At the PET-OMat-S (machine-learned potential) level, Sn2GeTeSe3 (P1) (P1 order with 46% unlike pairs) shows a compression modulus of 27 GPa.

At the SevenNet-0 (machine-learned potential) level, orthorhombic Ag3 Au1 Sr4 (No. 25) shows a compression modulus of 30 GPa.

At the PET-OMat-S (machine-learned potential) level, orthorhombic Mn4 Ti1 V3 (No. 69) shows a compression modulus of 206 GPa.

According to DFT-PBEsol, BaAgGa2 (Cmcm) has a compression modulus of 46 GPa.

At the hybrid DFT (HSE06) level, Ti5Ru3 (P4/mmm) shows a compression modulus of 198 GPa.

According to PET-OMAD-S (machine-learned potential), trigonal Ag2 Si3 (No. 164) has a compression modulus of 87 GPa.

According to PET-OMAD-S (machine-learned potential), trigonal Cl3 K1 Na2 (No. 164) has a compression modulus of 22 GPa.

At the DFT-PBEsol level, orthorhombic Ge2 O8 Si1 Sn1 (No. 47) shows a compression modulus of 239 GPa.

At the PET-OMAD-S (machine-learned potential) level, tetragonal Mo1 O6 Sc2 (No. 121) shows a compression modulus of 153 GPa.

At the PET-OMat-S (machine-learned potential) level, AlB2-type tantalum diboride (No. 191) shows a compression modulus of 292 GPa. Experimentally, it has a bulk modulus of 336.3 GPa (AlB2-type hexagonal, powder, equation of state from high-pressure X-ray diffraction).

At the DFT (r2SCAN) level, ScTaMoIr (F-43m) (on the lattice of TiTaMoIr) shows a compression modulus of 256 GPa.

According to PET-OMat-S (machine-learned potential), Ti3NbRu2 (P4/mmm) has a compression modulus of 174 GPa.